Calculated properties

- MnTi3Ta2 in R-3m: HSEsol volume per atom 16 Å^3/atom
- Pd2Si3 in P6_3/mmc, uniaxially strained by +2.4% along [0001]: r2SCAN meta-GGA mean ε_trans -0.875 %
- B20 CoSi in P2_13, uniaxially strained by -1.2% along [110]: PET-OMat-S (machine-learned potential) (remark: without LO-TO splitting) maximum zone-center phonon frequency (no LO-TO splitting) 434 cm-1 [measured: unstrained CoSi (P213): highest zone-centre phonon = 420 cm⁻¹ (single crystal, infrared reflectivity)]
- CoI3 in R-3, at p = 4.5 GPa: GLLB-SC calculated band gap E_g 0.5 eV
- Ti2NbAl3 in Cmmm: optB86b-vdW calculated band gap E_g 0.0 eV
- skippenite (Bi2Se2Te), +2.4% [1-100]/[11-20] shear strain: DD-r²SCANH calculated band gap E_g 1.2 eV [measured: unstrained Bi2Se2Te (alloy, R-3m): band gap = 0.25 eV (ARPES at 10-80 K)]
- Mg3CaTe4 in P-43m: PET-OMat-S (machine-learned potential) speed of sound (shear waves, polycrystal) 1.486 km s⁻¹, θ_D from the mean sound velocity 150.0 K
- TiSiO4 in I-4: QSGW calculated band gap E_g 9.1 eV
- Pb3Zn2Se5 in R3m, +2% biaxial strain in the (0001) plane, other dimensions held: HSE06 hybrid DFT calculated band gap E_g 1.3 eV
- WS2 in P6_3mc, fixed SnS2 cell: HSE06 hybrid DFT calculated band gap E_g 0.0 eV [measured: unstrained WS2 (P63/mmc): band gap = 1.32 eV (indirect, bulk)]
- GaCoSr in P4/nmm: HISS DOS near E_F (about ±0.2 eV) 0.192 states/eV per atom
- InTiLa2O6 in R-3: HSE06 hybrid DFT total magnetic moment per atom 0.1 μB per atom
- CuScS2 in P3m1: DFT (PBEsol) (remark: without LO-TO splitting) maximum zone-center phonon frequency (no LO-TO splitting) 372 cm-1
- VZrSb in I4/mmm: r²SCAN+SOC volume per atom 20 Å^3/atom
- RbIBr2 in R-3m: PBEsol+D4 static relative permittivity 11
- PbPdF6 in R-3, under biaxial strain of -1% in the (0001) plane: SG4 average high-frequency dielectric constant 3.817, polarization-averaged long-wavelength refractive index 1.954
- cubic Mg2Si, +4.5% [001]/[110] shear strain: HSE06 hybrid DFT calculated direct band gap 2.271 eV [measured: unstrained Mg2Si (Fm-3m): smallest direct gap = 2.17 eV]
- Zn2InSb2 in P-3m1: HSE06 hybrid DFT (remark: without LO-TO splitting) maximum zone-center phonon frequency (no LO-TO splitting) 144 cm-1
- B3N2Sb in P-4m2: r2SCAN meta-GGA volume per atom 10 Å^3/atom
- Ag4La in I4/mmm: r2SCAN meta-GGA volume per atom 22 Å^3/atom
- Bi2Ca3Ba2O2 in P-4m2: HSE06 hybrid DFT density 5.443 g/cc, ⟨d_NN⟩ 2.667 angstrom, a-axis length 5.096 angstrom, unit cell dimension c 9.923 angstrom, average distance from Ba to its 2 nearest neighbors 2.608 angstrom, average distance from Ca to its 2 nearest neighbors 2.459 angstrom
- HfS3 in P21/m, +1.8% shear strain between [100] and [010]: MACE-MPA-0+D3(BJ) (machine-learned potential) (remark: without LO-TO splitting) maximum zone-center phonon frequency (no LO-TO splitting) 482 cm-1 [measured: unstrained HfS3 (P21/m): highest zone-centre phonon = 524 cm⁻¹ (298 K, Ag mode, Raman)]
- Ga2Au2MgSr in P-3m1: PET-OMAD-S (machine-learned potential) lowest zone-center optical phonon frequency (negative if imaginary) 55.24 cm-1
- Al2FeY in Cmcm: DFT (PBEsol) isotropic aggregate V_P 5.467 km s⁻¹, speed of sound (shear waves, polycrystal) 2.916 km s⁻¹, θ_D from the mean sound velocity 374.2 K